First-principles data

| Crystal | Symmetry | System | Method | Remark | Result | measured |
|---|---|---|---|---|---|---|
| As2 Ni1 Sr1 | C2/c, No. 15 | P substituting for As (P_As) (4-fold site), 1 in 16 | HISS | - | density of states N(E) averaged over approximately EF ± 0.4 eV 0.277 states/eV per atom | - |
| MgSc2Co | P4/mmm | Hf substituting for Sc, 1 in 16 | r2SCAN+rVV10 | doubtful: the average over energy may be far from the value at the Fermi level itself, and can even change the other way | density of states N(E) averaged over approximately EF ± 0.4 eV 0.460 states/eV per atom; DOS spin polarization near EF 32.52 % | - |
| Sr2CoWO6 | I4/m | (100) surface, 11.0 Å film | r2SCAN+rVV10 | not the ground state | net magnetic moment μ 0.30 μB/atom | - |
| Ag1 Ba1 Se3 Y1 | Cmcm, No. 63 | - | r2SCAN+rVV10 | - | volume per atom 26.7 Å^3/atom | volume = 26.36 Å³/atom (diffraction) |
| Nb1 Ni1 Si1 | P4/nmm, No. 129 | Ge substituting for Si (Ge_Si), 1 in 8 | HSE06 | - | density of states N(E) averaged over approximately EF ± 0.4 eV 0.557 states/eV per atom | - |
| Au1 Ca2 Ga4 Pd3 | C222, No. 21 | Sn substituting for Ga (Sn_Ga) (site 2 of 3), 1 in 12 | PBEsol | - | mean dopant–neighbour distance over the 4 closest atoms 2.654 Å; volume change per atom 0.765 % | - |
| Fe1 Zr3(100) surface | Cmcm, No. 63 | 8.1 Å film | PBEsol | - | workfunction 3.45 eV | - |
| K1 O2 Rb1 S1 Sn2 | C2/m, No. 12 | - | r2SCAN0 | - | theoretical bandgap energy 1.98 eV | - |
| CuTeSe | P213 | - | rev-vdW-DF2 | doubtful: it includes the strain energy of another functional's geometry | E_f -0.05 eV atom⁻¹ | - |
| Fe2 Te1 | P-3m1, No. 164 | - | HSE06+D3(BJ) | - | density of states N(E) averaged over approximately EF ± 0.2 eV 0.311 states/eV per atom; DOS spin polarization near EF -35.90 %; maximum local spin moment 3.044 μ_B | - |
| Mg1 Pd2 Y1 | P4/mmm, No. 123 | - | PBEsol | - | volume per atom 18.3 Å^3/atom | - |
| Au4 Ga1 Hf1 | - | (100) film, about 7 Å thick ({110} on the underlying tetragonal axes) | LDA | doubtful | density of states N(E) averaged over approximately EF ± 0.2 eV 0.446 states/eV per atom | - |